Ru4Ge3Si (space group R3); r2SCAN; atomic volume: 14.0 Å³ per atom
Ni₃Sc₁₂N₁₂H₂ (space group P2₁/m); r2SCAN; atomic volume: 10.7 Å³ per atom
MgAu₄Cd₃ (space group Im3̄m); r2SCAN; atomic volume: 18.6 Å³ per atom
CaMgMn2O4 (space group R-3m); r2SCAN; atomic volume: 11.1 Å³ per atom
Zr₄TiN₅ (space group I4/m); r2SCAN; atomic volume: 11.6 Å³ per atom
Pb3Sn (space group P4/mmm); r²SCAN+rVV10; atomic volume: 29.5 Å³ per atom
In4Se3 (space group Pnma); r2SCAN; atomic volume: 31.8 Å³ per atom
Pb3GeTe3S (space group R3m); r²SCAN+rVV10; atomic volume: 32.1 Å³ per atom
Ac₂PbSe (space group I4₁/amd); r²SCAN+rVV10; atomic volume: 36.2 Å³ per atom
CsNdCuTe3 (space group Cmcm); r²SCAN+rVV10; atomic volume: 35.7 Å³ per atom
boron trifluoride (space group Cmc2₁); r²SCAN+rVV10; atomic volume: 12.1 Å³ per atom; vs experiment: BF3 (P-1): volume = 14.54 Å³/atom (diffraction)
CaMoO3 (space group Pnma); r2SCAN; atomic volume: 11.8 Å³ per atom; vs experiment: volume = 11.84 Å³/atom (diffraction)
Pd3P2Se6S2 (space group P-3m1); r²SCAN+rVV10; atomic volume: 25.0 Å³ per atom
BiGe₂O₆ (space group P3̄1m); r²SCAN+rVV10; atomic volume: 11.3 Å³ per atom
BeGaAsTe (space group P3m1); r²SCAN+rVV10; atomic volume: 22.5 Å³ per atom
Zr₃Nb₅Cu₄ (space group P4/mmm); r2SCAN; atomic volume: 17.1 Å³ per atom
Zr₃AsSe₂ (space group P6̄m2); r2SCAN; atomic volume: 20.3 Å³ per atom
Zn₃Mn₂FeSn₆N₁₂ (space group I4̄); r2SCAN; atomic volume: 13.7 Å³ per atom
In₈(BH₄)I₇ (space group F4̄3m); r²SCAN+rVV10; atomic volume: 32.3 Å³ per atom
cubic ReO3 (space group Pm-3m); r2SCAN; atomic volume: 13.2 Å³ per atom; vs experiment: volume = 13.02 Å³/atom (diffraction)
SmNi2Si2 (space group I4/mmm); r2SCAN; atomic volume: 15.2 Å³ per atom; vs experiment: volume = 15.30 Å³/atom (diffraction)
TlAcO₃ (space group P2₁/m); r2SCAN; atomic volume: 19.5 Å³ per atom
Cu₃GaS₄ (space group P3m1); r2SCAN; atomic volume: 17.8 Å³ per atom
Ti3BeB5 (space group Imma); r2SCAN; atomic volume: 8.9 Å³ per atom
Ca5VO6 (space group C2/m); r²SCAN+U; atomic volume: 13.1 Å³ per atom
AlTi₄Si₂N₈ (space group R3̄m); r2SCAN; atomic volume: 9.8 Å³ per atom
La3CI6 (space group P-1); r2SCAN; atomic volume: 47.2 Å³ per atom
CdGe4Si4S (space group R3m); r2SCAN; atomic volume: 22.0 Å³ per atom
silicon carbide (space group P4₂/mnm); r2SCAN; atomic volume: 10.8 Å³ per atom; vs experiment: SiC (R3m): volume = 10.33 Å³/atom (diffraction)
Ta₅As₄Se (space group P6̄m2); PBEsol; atomic volume: 17.0 Å³ per atom
zinc-blende aluminum antimonide; HSEsol; atomic volume: 28.8 Å³ per atom; vs experiment: volume = 28.86 Å³/atom (diffraction)
Li₂In₂AlGe₂As (space group Imm2); r²SCANh; atomic volume: 21.4 Å³ per atom